{"formula": "TiPt2Al5", "sg": "I4/mmm", "xc": "vdW-DF-cx", "volume [Å³/atom]": 15.1}
{"formula": "TaNb2Cr2N5", "sg": "Imm2", "case": "pressure: 5 GPa", "xc": "PET-OMat-S (machine-learned potential)", "volume [Å³/atom]": 10.0}
{"formula": "C4Cl4S3", "sg": "P-1", "xc": "r²SCAN+D3(BJ)", "volume [Å³/atom]": 20.7, "experimental value": "volume = 21.18 Å³/atom (180 K, diffraction)"}
{"formula": "zinc-blende FeN", "sg": "F-43m", "xc": "SevenNet-0 (machine-learned potential)", "volume [Å³/atom]": 9.5, "experimental value": "volume = 9.99 Å³/atom (diffraction)"}